formula; symmetry; case; functional; remark; result; experimental value
Mg4Sb2O; I4/mmm; -; SevenNet-l3i5 (machine-learned potential); -; "polycrystalline shear modulus in the Voigt-Reuss-Hill approximation 22.23 GPa; polycrystalline Young's modulus (Hill) 59.95 GPa; elastic stiffness c11 101.0 GPa; elastic stiffness c12 45.65 GPa; elastic stiffness c13 51.45 GPa; elastic stiffness c33 92.92 GPa"; -
ScYAlN3; Imm2; -; r²SCAN+rVV10; -; hole effective mass (harmonic mean over directions) 0.431 m0; -
KH2PO3S; Cm; +1% equibiaxial strain in (010), other strain components zero; PBE0@PBE; -; calculated band gap E_g 6.69 eV; -
SiGe2; Pnnm; -; DFT (PBEsol); -; N(E) within ~0.2 eV of E_F 0.339 states/eV per atom; -
wurtzite InSb; P63mc; -; DFT (PBE); -; bulk modulus K 37 GPa; InSb (F-43m): bulk modulus = 46.9 GPa (298 K, from single-crystal elastic constants)
21R-SiC; R3m; (0001)-plane biaxial strain: +0.8%; DFT (PBE); -; mean atomic volume 10.6 Å³ per atom; unstrained SiC (P3m1): volume = 10.35 Å³/atom (diffraction)
CuPt-ordered In0.5Ga0.5Sb; R3m; ε_[0001] = +2%, uniaxial; DFT (PBE); -; "strain energy per atom 2.883 meV per atom; uniaxial stress (tension positive) 1.430 GPa"; -
fcc Rh; -; -; SCAN; -; "N(E) within ~0.2 eV of E_F 1.213 states/eV per atom; ⟨v_F⟩ 6.441 10⁵ m/s"; -
RuCo3Si4; R3; -0.75% biaxial strain in the (0001) plane; CHGNet 0.3.0 (machine-learned potential); -; "strain energy per atom 1.115 meV per atom; mean in-plane normal stress in the tension-positive convention -2.039 GPa"; -
Zr2NiZnGe2; Immm; (010)-plane biaxial strain: -2.4%; DFT (PBEsol); -; "lattice parameter a 3.624 Å; lattice constant b 3.905 Å; c-axis length 13.21 Å; theoretical density 8.027 g/cm^3; nearest-neighbor distance averaged over all atoms 2.561 Å; minimum distance from Ni to its nearest neighbors 2.460 Å"; -
Ti6AlBSb; P-6; -; r2SCAN meta-GGA; doubtful: it includes the strain energy of another functional's geometry; formation enthalpy -0.50 eV/atom; -
PrCo6Cu3In2; P63/mmc; -; DFT (PBE); -; mean atomic volume 14.6 Å³ per atom; -